Calculated properties

compound	symmetry	case	method	remark	cell volume per atom [Å^3/atom]	experiment
Rh3Te4	C2/m	-	PET-OMat-S (machine-learned potential)	-	22.5	-
Pb3CdS4	P4/mmm	-	PET-MAD-S 1.6 (machine-learned potential)	-	25.3	-
KGaBr6	P1	-	PBEsol	-	36.5	-
Cd3Hg3Se5Te	P3m1	-	MACE-MPA-0 (machine-learned potential)	-	31.7	-
C18H16N2O4	P-1	at 3 GPa	r2SCAN+D3(BJ)-ATM	-	8.1	C18H16N2O4 (P-1) at ambient pressure: volume = 9.92 Å³/atom (293 K, diffraction)
Ba2MoAgO6	C2/m	-	r²SCAN	-	14.4	-
Sn3SiC	Ima2	-	PBEsol	-	20.2	-
C6H2B2Cl2O4	P-1	-	rVV10	-	12.5	volume = 13.04 Å³/atom (100 K, diffraction)
MgZnSSe	R3m	+1% biaxial strain in the (10-10) plane	CHGNet 0.3.0+D3(BJ) (machine-learned potential)	-	22.7	-
Ga2B5N6P	R3m	biaxially strained by +1% in the (0001) plane	PBEsol	-	8.3	-
MoPd7	I4/mmm	biaxially strained by -1.5% in the (100) plane	PET-MAD-S 1.6 (machine-learned potential)	-	14.7	-
W2MoSe6	P-6m2	at 2 GPa	HSE06+D3	-	19.8	-
Na2PtC6N6	P-31m	biaxially strained by +0.5% in the (0001) plane	HSE06	-	17.5	-
La2CrAlO6	P4/mmm	-	PBEsol	not the ground state	11.0	-
Rb2NaNF6	Fm-3m	-	SCAN+rVV10	-	13.5	-
ZrIrAs	P42/mmc	-	PET-OMat-S (machine-learned potential)	-	19.8	-
MoS3	Cmcm	-	rVV10	-	22.5	-
Pt3PdSe8	P2/m	-	r2SCAN+D3(BJ)	-	22.4	-
YMnGe2	Cmcm	-	PBEsol	not the ground state	18.4	-
LaY2RhPd2In3	Amm2	-	LAK	-	23.8	-
V4CrMn3	P4/mmm	-	PBEsol	-	11.6	-
MgPb3S4	C2/m	biaxially strained by +2% in the (001) plane	r²SCAN	-	25.1	-
CrAs2 (chromium diarsenide)	Cmc2_1	-	OFR2	-	15.1	-
87R-silicon carbide	-	biaxially strained by +1.2% in the (11-20) plane	PET-OMat-S+D3(BJ) (machine-learned potential)	-	10.5	unstrained SiC (R3m): volume = 10.35 Å³/atom (diffraction)